Computed values

1. 2H-MoTe2, biaxial ε∥ = +1%, (0001) plane: r2SCAN+rVV10 (remark: doubtful: two programs disagree under rev-vdW-DF2) lattice parameter c 14.13 Å, strain along the (0001) plane normal -0.539 %; vs experiment: unstrained MoTe2 (P63/mmc): a = 3.52, c = 13.91 Å (single crystal, 100 K, single-crystal X-ray diffraction)
2. Ba2HgAuAs2 [P-6m2]: r²SCAN (remark: doubtful) lattice parameter c 9.113 Å